Calculated properties

DFT-PBEsol gives IrNi (space group Pm-3m) a calculated E_gap of 0.00 eV. DFT (LDA) gives GaBN2 (space group P3m1, #156) (-1% equibiaxial strain in (0001)) a reciprocal of the direction-averaged inverse hole effective mass of 0.728 m0, a strain energy of 3.037 meV per atom and a mean in-plane stress (negative in compression) of -5.902 GPa. rVV10 predicts that C3H12InN (space group R3m, #160) (under an applied pressure of 3 GPa) has a cell volume per atom of 8.5 A^3/atom. DFT-PBEsol gives AlAgPtMo (space group F-43m, #216) a cell volume per atom of 15.4 A^3/atom. DFT-PBEsol gives δ′-niobium nitride (space group P6_3/mmc, #194) (uniaxial [11-20] strain of -1.5%) a cell volume per atom of 10.4 A^3/atom. In the lab, unstrained NbN (P63/mmc) shows a volume of 10.55 Å³/atom (diffraction). DFT (r2SCAN) gives ordered In0.8Al0.1Ga0.1As (space group Cm, #8) (uniaxial [010] strain of -1%) a calculated E_gap of 0.34 eV. Hartree-Fock predicts that W2HfSe8 (space group P-3m1, #164) has a calculated min. direct gap of 5.614 eV. DFT (r2SCAN) gives Mn6B2Si (space group Immm, #71) ((100) biaxial strain, ε_∥ = -2.4%, ε_⊥ = 0) a mean density of states in a window of roughly ±0.4 eV centred on E_F of 0.958 states/eV per atom, a strain energy of 26.29 meV per atom and a mean in-plane stress (negative in compression) of -19.57 GPa. WC gives Rh2PbAs (space group Pmc21) a mean density of states in a window of roughly ±0.2 eV centred on E_F of 0.328 states/eV per atom. r2SCAN+D3(BJ)-ATM predicts that C8H18N2Te4 (space group C2/m, #12) has a reciprocal of the direction-averaged inverse hole effective mass of 0.866 m0. r2SCAN+rVV10 gives Ba3Ta2CrO9 (space group P-3m1) (+2% uniaxial strain along [0001]) a net magnetization of 0.13 μB per atom. DFT (r2SCAN) predicts that PtPd2La3Li3Si3 (space group Imm2, #44) (in the unit cell of Li3Sc3Pd2PtSi3) has a mean nearest-neighbour distance of 2.644 angstrom and a mean La-site bond distance (CN = 8) of 2.677 angstrom. DFT (r2SCAN) predicts that Ni2PtTiSi4 (space group Pm, #6) (uniaxial [001] strain of -1%) has a cell volume per atom of 13.7 A^3/atom. AM05 gives AlAg3F8 (space group C222, #21) a calculated E_gap of 0.00 eV. r2SCAN+rVV10 gives In2Al2SbAs3 (space group Cmmm) a calculated E_gap of 0.00 eV. r2SCAN-L gives CuCoTi (space group I4mm, #107) a net magnetization of 0.17 μB per atom. SCAN predicts that cesium hexachlororhenate (space group Fm-3m, #225) has a net magnetization of 0.33 μB per atom. DFT (LDA) gives CaH2Te2 (space group P-3m1, #164) a C13 of 10.25 GPa, a C33 of 22.58 GPa, a C44 of 10.55 GPa and an isotropic Poisson ratio (VRH) of 0.373. DFT (r2SCAN) predicts that MoCr4Ta5 (space group P4/mmm, #123) (in the unit cell of Ta5W4Mo) has a mean density of states in a window of roughly ±0.2 eV centred on E_F of 1.133 states/eV per atom. r2SCAN-L predicts that AlAgPtY3Mg3 (space group P-6, #174) (remark: doubtful) has a mean density of states in a window of roughly ±0.2 eV centred on E_F of 0.774 states/eV per atom. DFT (r2SCAN) gives Pd4Mn (space group P-1, #2) a net magnetization of 0.00 μB per atom. DFT (r2SCAN) predicts that PbGeP2 (space group I-42d, #122) has a cell volume per atom of 23.9 A^3/atom. DFT (r2SCAN) gives Ni5Pt4 (space group I4/mmm, #139) (+1.6% equibiaxial strain in (001)) a mean density of states in a window of roughly ±0.2 eV centred on E_F of 1.209 states/eV per atom, a degree of spin polarisation around E_F of -69.47 % and a maximum site-projected spin moment of 0.934 μ_B. rev-vdW-DF2 gives Ta2ZrC3 (space group Immm, #71) a calculated E_gap of 0.00 eV. DFT-PBEsol predicts that CoRu7 (space group R-3m, #166) has a net magnetization of 0.21 μB per atom. r2SCAN+SOC gives TaV5SiC3 (space group P3m1, #156) a mean density of states in a window of roughly ±0.2 eV centred on E_F of 0.613 states/eV per atom, a maximum site-projected spin moment of 0.617 μ_B and a largest orbital moment magnitude on any atom of 0.006 μ_B. r2SCAN+rVV10 predicts that NiPtCo4 (space group P-6m2, #187) has a mean density of states in a window of roughly ±0.2 eV centred on E_F of 0.575 states/eV per atom, a degree of spin polarisation around E_F of -51.21 %, a maximum site-projected spin moment of 1.999 μ_B and a M_orb for the most magnetic atomic species of 0.074 μ_B. SevenNet-0+D3(BJ) (machine-learned potential) gives PdO2F2 (space group P-1, #2) a shear modulus (VRH average) of 13.03 GPa, an isotropic Young's modulus in the Voigt–Reuss–Hill (VRH) scheme of 35.21 GPa and an isotropic Poisson ratio (VRH) of 0.351. DFT-PBEsol gives Al5As4Bi (space group I-4, #82) (remark: doubtful) an average electron effective mass of 0.31 m0. DFT (r2SCAN) predicts that Al2CS (space group P-4m2) has a reciprocal of the direction-averaged inverse hole effective mass of 0.488 m0. rVV10 gives C10H8Br2Cl2As2Pt (space group P-1, #2) a cell volume per atom of 13.9 A^3/atom. PET-OMat-S (machine-learned potential) gives Nb7Cr (space group I4/mmm) a cell volume per atom of 17.5 A^3/atom.